DFT results

Crystal	Space group	expt.	Theory	Remark	Enthalpy of formation [eV per atom]
MgCdO2	C2/c	-	PBEsol+D3(BJ)	doubtful: it includes the strain energy of another functional's geometry	-1.8
LuSbSe	I4/mmm	-	DFT-PBEsol	-	-1.2
MoPAs	Cmc2_1	-	hybrid DFT (HSE06)	-	-0.5
NbPd	P4/mmm	-	mBEEF	-	-0.4
SrPdO3	C2/m	-	DFT (r2SCAN)	-	-1.6
ZnInGaTe2S2	P1	-	DFT-PBEsol	-	-0.5
Ca2AgZn2	Immm	-	vdW-DF-cx	-	-0.3
VTaO4	I4_1md	-	DFT (r2SCAN)	-	-2.9
Y2Zn3Al	Cm	-	r²SCAN+SOC	-	-0.5
Cd2BaP2	I4/mmm	-	PET-MAD-S 1.6 (machine-learned potential)	-	-0.7
ZrNbN2	Pmma	-	SCAN	-	-1.5
BaPtTe	P-6m2	-	DFT-PBEsol	-	-1.1
K2SnH6	P-3m1	-	PET-OMat-S+D3(BJ) (machine-learned potential)	-	-0.1
iron thiogallate (FeGa2S4)	P-42m	-	DFT-PBEsol	not the ground state	-0.6
MgAg2SnSe3Te	Cm	-	hybrid DFT (HSE06)	-	-0.6
Cd3Nb2O8	C2/m	-	DFT-PBEsol	-	-1.9
Si4GeSn3	R3m	-	DFT (r2SCAN)	-	0.2
Ti10PbSi	C2/m	-	BLYP	doubtful: it includes the strain energy of another functional's geometry	-0.1
Mg4Sn3GeSb8	P1	-	AM05	doubtful: it includes the strain energy of another functional's geometry	-0.1
platinum diantimonide (PtSb2)	Pnnm	PtSb2 (Pa-3): formation enthalpy = -161 kJ/mol (at 298 K, by direct synthesis calorimetry)	hybrid DFT (HSE06)	-	-0.6
Hf3ZrC4	P-6m2	-	rVV10	-	-0.7
Ta2Ru	P-3m1	-	DFT-PBEsol	-	-0.3
CoNi2Pd	R-3m	-	rev-vdW-DF2	doubtful: it includes the strain energy of another functional's geometry	0.1
Na3LiCl3Br	P4/mmm	-	DFT-PBEsol	-	-1.8
YZrPd2	Amm2	-	BEEF-vdW	doubtful: it includes the strain energy of another functional's geometry	-0.7
Hf3TaCN3	P3m1	-	hybrid DFT (HSE06)	doubtful: it includes the strain energy of another functional's geometry	-1.4
ZnGa2SnN4	Pmm2	-	optPBE-vdW	-	-0.2
Nb5W2	R-3m	-	PET-OMAD-S (machine-learned potential)	-	0.0
NaSrScF6	P312	-	DFT (r2SCAN)	-	-4.0
Sr2MnZnO2Se2	Cm	-	WC	doubtful: it includes the strain energy of another functional's geometry	-1.9
BaMg4Ge3	P4/mmm	-	DFT (LDA)	-	-0.5
Cs3KGaI5	P1	-	SG4	doubtful: it includes the strain energy of another functional's geometry	-1.3